First-principles data

1. ZnMg2O3 (space group No. 12): GGA-PBE V/N 9.8 Å³/atom
2. TiHfPb2O6 (space group No. 25): LDA (remark: doubtful: it includes the strain energy of another functional's geometry) E_f -2.68 eV atom⁻¹
3. InCuTe2 (space group No. 122), (1 1 0) facet, 4.3 Å film: HSE theoretical lowest direct band-gap energy E_dir 1.857 eV [experiment: bulk InCuTe2 (chalcopyrite, I-42d): band gap 0.95 eV (298 K)]
4. CuSr2O4 (space group No. 139), (0 0 1) facet, 6.0 Å film: r²SCAN (remark: doubtful: it includes the strain energy of another functional's geometry) surface formation energy 0.58 J/m^2
5. Ti2AuCu (space group P4mm), (110) surface, 9.0 Å film: r²SCAN (remark: doubtful: it includes the strain energy of another functional's geometry) surface formation energy 1.79 J/m^2
6. AsP, neutral P vacancy (site 2 of 3) in a sheet, 36-atom cell, P-rich: LDA formation enthalpy 0.96 eV
7. GaAl6SiAs8 (space group P1), close pair: r2SCAN+rVV10 (remark: doubtful: it includes the strain energy of another functional's geometry) pair association energy (negative favors association) -0.062 eV
8. YInO3 (space group R3c): SevenNet-0 (machine-learned potential) V/N 14.1 Å³/atom [experiment: YInO3 (P63cm): volume 13.86 Å³/atom (diffraction)]
9. ordered Ga0.4Al0.6Sb (space group No. 160), (11-20) facet, 6.6 Å film: GGA-PBE (remark: doubtful: the gap is so narrow that the bands may be crossed or inverted) theoretical energy gap 0.07 eV
10. tetragonal SnP, (1 1 0) facet, 13.5 Å film: PBEsol+D3 work function φ 4.27 eV
11. Ti3Hf2C2N3 (space group R3m): GGA-PBE near-Fermi-level density of states (DOS, window half-width ≈ 0.4 eV) 0.301 states/eV per atom
12. Sn2GeSSe5 (space group No. 8), sheet, 1 layer: r2SCAN+D3(BJ) energy of cleavage 0.30 J/m^2
13. Ge2Sb2Te5 (space group No. 8), (0 1 0) facet, 9.0 Å film: GGA-PBEsol mean nearest-neighbor separation 2.795 Å, height difference between the highest and lowest nuclei in the film 6.575 Å, shortest interatomic distance 2.693 Å
14. Ta2O5 (space group Pmmn), (010) surface, 19.7 Å film: HSE06@PBE theoretical energy gap 2.86 eV [experiment: bulk Ta2O5 (phase not stated): band gap 4.0 eV]
15. B2NP (space group P3m1), (11-20) surface, 7.2 Å film: HSE theoretical lowest direct band-gap energy E_dir 2.085 eV
16. GaS (space group No. 166), neutral interstitial F, under +2.4% of biaxial strain in the (0001) plane, 64-atom cell: PBE+D3(BJ) maximum atomic displacement in the host lattice 0.733 Å
17. ScSbSeTe2, Pb substituting for Sb in a sheet, 1 in 7: r²SCAN (remark: doubtful) ΔE_sub -0.84 eV
18. BN (space group No. 187), sheet, 3 layers: rev-vdW-DF2 energy of cleavage 0.38 J/m^2
19. ordered In0.8Al0.2Sb (space group No. 44), (1 0 0) facet, 4.6 Å film: PET-MAD-S 1.6+D3(BJ) (machine-learned potential) surface formation energy 0.52 J/m^2
20. Mg3Zn3GaAl3O12 (space group Cm): MACE-MPA-0 (machine-learned potential) E_f -2.42 eV atom⁻¹
21. alpha-Si3N4 (space group P31c), C substituting for N (site 1 of 4), 1 in 16: GGA-PBE cell length a 7.857 Å, c-axis lattice parameter 5.696 Å, average distance from the dopant site to its 3 nearest neighbors 1.827 Å, volume change per atom 1.437 %
22. LiI (space group Fm-3m), (001) surface, 5.9 Å film: RPBE theoretical lowest direct band-gap energy E_dir 4.831 eV [experiment: bulk LiI (Fm-3m): band gap 6.0 eV]
23. Ag3Li (space group No. 139), Ni atom occupying an Ag lattice site (site 1 of 2), 16.7% Ni: TPSS near-Fermi-level density of states (DOS, window half-width ≈ 0.4 eV) 0.362 states/eV per atom
24. Zn2CdMg3O6 (space group No. 156): r²SCAN cell length a 3.299 Å, c-axis lattice parameter 15.95 Å
25. CuNi2Ir (space group No. 47), (1 1 0) facet, 4.2 Å film: MACE-MPA-0 (machine-learned potential) surface formation energy 1.75 J/m^2
26. ordered InAs0.25P0.75 (space group No. 215): GGA-PBE V/N 27.4 Å³/atom
27. BAl2InSb2As2 (space group No. 38): B3PW91 (remark: doubtful: the run may have ended in a false, metastable or unconverged electronic or spin state) theoretical energy gap 0.20 eV
28. Bi2Pb2Te5 (space group No. 8), (0 1 0) facet, 12.7 Å film: GGA-PBEsol theoretical energy gap 0.84 eV
29. VTiS2Se2, sheet: GGA-PBEsol near-Fermi-level density of states (DOS, window half-width ≈ 0.4 eV) 0.517 states/eV per atom, degree of spin polarisation around E_F 18.60 %, largest on-site spin moment 0.436 μB
30. In, (111) film, about 9 Å thick: GGA-PBEsol (remark: doubtful) density of states at the Fermi level 0.306 states/eV per atom
31. ordered Mo0.75W0.25Si2 (space group No. 71), (0 1 0) facet, 11.8 Å film: GGA-PBE theoretical energy gap 0.00 eV
32. SnSiGe2 (space group R3m), Sb substituting for Sn, 1 in 7: GGA-PBEsol near-Fermi-level density of states (DOS, window half-width ≈ 0.4 eV) 0.158 states/eV per atom